Computed values

| crystal | space group | system | theory | remark | result | experiment |
|---|---|---|---|---|---|---|
| 9R-BaMnO3 | - | - | r²SCAN+U | - | bulk modulus 118 GPa | - |
| rhombohedral Co3Ga2Ge2 | R-3m | - | r²SCAN+rVV10 | - | shear modulus 81 GPa; Young's modulus 210 GPa | - |
| cubic Sr4Bi6O19 | I23 | - | DFT-HSE06 | - | computed band gap 1.53 eV | - |
| tetragonal Sm8ZrPd7Sb16 | I-4m2 | - | DFT-r2SCAN | 4f moments left out | magnetic moment 0.00 μB per atom | - |
| kesterite Ag2ZnGeS4 (121) | - | - | r²SCAN+rVV10 | - | surface energy 0.63 J/m² | - |
| SrCrF4 | I4/mcm | - | DFT-r2SCAN | - | volume 14.7 Å³ per atom | volume = 14.64 Å³/atom (diffraction) |
| orthorhombic La4AsTe3 | Cmmm | - | r²SCAN+rVV10 | - | formation energy -1.87 eV per atom | - |
| orthorhombic Sr3Ni2Cu4P6 | Immm | - | r²SCAN+rVV10 | - | density 5.49 g/cm³; energy above competing phases 37 meV/atom; cohesive energy 4.28 eV/atom; states at Fermi level 0.36 per eV per atom | - |
| tetragonal Zr2Si | I4/mcm | dilute Mn solute | DFT-r2SCAN | - | heat of solution of Mn 0.46 eV; heat of solution of Mn at saturation 0.72 eV; change of volume by one atom of Mn 3.2 Å³; binding energy of Mn with a vacancy -0.15 eV | - |
| orthorhombic Ti3B4 | Immm | - | DFT-r2SCAN | - | shear modulus 226 GPa; Young's modulus 513 GPa | - |
| CdZn4Se4S | Imm2 | neutral Zn vacancy, Zn-rich | r²SCAN+rVV10 | - | formation energy 3.78 eV | - |
| alpha-NiS | P63/mmc | - | DFT-r2SCAN | - | shear modulus 51 GPa; Young's modulus 133 GPa | - |
| orthorhombic Ca3SnTe4 | Cmmm | - | DFT-HSE06 | - | computed band gap 2.28 eV | - |
| orthorhombic Li3PS4 | Pmn21 | - | r²SCAN+rVV10 | - | shear modulus 14 GPa; Young's modulus 38 GPa | Li3PS4 (amorphous): Young's modulus = 23 GPa (75Li2S-25P2S5 glass, approximate, ultrasonic velocities) |
| cubic Pb2MgTeO6 (110) | Fm-3m | - | r²SCAN+rVV10 | about 0.4 eV less on a face of like energy; the crystal distorts in a learned potential | semilocal electron affinity 2.91 eV; semilocal ionisation energy 6.49 eV | - |
| monoclinic PtRu11O48 | C2 | - | r²SCAN+rVV10 | - | volume 14.4 Å³ per atom | - |
| beta-KBiS2 | - | - | DD-r²SCANH with spin-orbit coupling | - | excess of the least direct gap over the band gap by DD-r2SCANH 0.29 eV | - |
| tetragonal Pd7InGe2 (103) | I4/mmm | - | DFT-r2SCAN | - | surface energy 1.27 J/m² | - |
| K2Pd3Se4 | Fddd | - | DFT-r2SCAN | - | formation energy -0.81 eV per atom | - |
| orthorhombic Dy3Ni4Sn4 | Immm | - | DFT-r2SCAN | - | volume 19.5 Å³ per atom | - |
| gamma′-Ni3Ga (111) | - | slab: large | RPBE | - | adsorption energy of H by RPBE -0.65 eV | - |
| orthorhombic MgAlCrO4 | Imma | - | DFT-r2SCAN | - | formation energy -2.94 eV per atom | - |
| cubic CdRh2O4 | Fd-3m | - | DFT-HSE06 | - | computed least direct gap 2.75 eV | - |
| cubic Bi4Ge3O12 | I-43d | - | r²SCAN+rVV10 | - | magnetic moment 0.00 μB per atom | - |